Computed values

Q: What does MS2 give for Au3Ag3Sn2 (Pmm2)?
A: The calculated band gap is 0.00 eV.

Q: What does PBE give for FePt3Ni2 (Pmmm) (+1.5% biaxial strain in the (001) plane, other dimensions held)?
A: The calculated band gap is 0.00 eV.

Q: What does PBE+D3 give for AuCl6Cs2Na (I4/mmm)?
A: The calculated band gap is 1.07 eV.

Task: estimate the PBE result for hafnium indium carbide MAX phase (+4.5% biaxial strain parallel to (0001), zero out-of-plane strain).
Answer: calculated band gap 0.00 eV
When unstrained Hf2InC (211 MAX phase, P63/mmc) is measured, the band gap is 0 eV (a metal, no gap).

Q: What does PW91 give for TiFe (Pm-3m) (at 4 GPa)?
A: The calculated band gap is 0.00 eV.
Experimentally, TiFe (CsCl type, Pm-3m) at ambient pressure has a band gap of 0 eV (a metal, no gap).

Task: estimate the PBEsol result for rock-salt hafnium monocarbide (+1% (001) biaxial strain).
Answer: calculated band gap 0.00 eV

Task: estimate the LDA (VWN) result for chromium(III) oxychloride (P2/c).
Answer: calculated band gap 1.05 eV
Measurements on CrOCl (Pmmn) find a band gap of 3.2 eV.

Q: What does HSE06@PBE give for Ba3BPO7 (P63mc) (+1.5% uniaxial strain along [0001])?
A: The calculated band gap is 5.08 eV.

Task: estimate the PBE result for orthorhombic tridymite (silicon dioxide) (C2221) (+1.5% uniaxial deformation along [100], cell otherwise fixed).
Answer: calculated band gap 5.52 eV
Experimentally, unstrained SiO2 (phase not stated) has a band gap of 9.0 eV (300 K).

Q: What does RPBE give for titanium(IV) chloride (C2/c)?
A: The calculated band gap is 2.41 eV.

Q: What does HSE06 give for silicon carbide (P-6m2)?
A: The calculated band gap is 2.56 eV.
In experiments on SiC (α, P63mc), the band gap is 2.9 eV (indirect, approximate).

Task: estimate the HSE06@PBE result for cubic rubidium fluorosilicate.
Answer: calculated band gap 9.15 eV

Q: What does SCAN give for Pb2Si3C2Ge3 (R3m)?
A: The calculated band gap is 0.00 eV.

Task: estimate the GFN1-xTB (tight binding) result for Nb2SSe3 (P3m1).
Answer: calculated band gap 0.00 eV

Task: estimate the PBEsol result for MnS2Zn (Cm) (+1.5% biaxial strain parallel to (010), zero out-of-plane strain).
Answer: calculated band gap 1.08 eV

Q: What does revTPSS give for brookite titania (Pbca)?
A: The calculated band gap is 2.42 eV.
When it is measured, the band gap is 3.2 eV (brookite, approximate).

Task: estimate the HSE06 result for O4SiSn (P-3m1).
Answer: calculated band gap 3.35 eV

Q: What does PBEsol give for MgTe (P63mc)?
A: The calculated band gap is 2.23 eV.
Experiment gives MgTe (phase not stated) a band gap of 3.5 eV (approximate value).

Task: estimate the GW (G0W0 from LDA) result for rhombohedral BTO (R3m) (ε_[0001] = -0.8%, uniaxial).
Answer: calculated band gap 3.89 eV
Measurements on BaTiO3 (perovskite) find a band gap of 3.2 eV (approximate, undoped).

Task: estimate the GLLB-SC result for monoclinic HfO2 (P21/c).
Answer: calculated band gap 6.88 eV
As measured, HfO2 (P21/c) has a band gap of 5.8 eV (monoclinic).

Task: estimate the PBE0@PBE result for MgO2Zn (R-3m) (+2.4% uniaxial deformation along [0001], cell otherwise fixed).
Answer: calculated band gap 4.64 eV
As measured, MgO2Zn (alloy, P63mc) has a band gap of 4.5 eV (film).

Q: What does HSE06@PBE give for FHgI (P-4m2)?
A: The calculated band gap is 1.42 eV.

Task: estimate the PBE result for Bi2O6Sr (P-31m).
Answer: calculated band gap 1.29 eV
Experimentally, Bi2O6Sr (P-31m) has an optical gap of 2.0 eV (diffuse reflectance).

Q: What does LDA give for AsFeNSb (R3m) (remark: doubtful)?
A: The calculated band gap is 0.00 eV.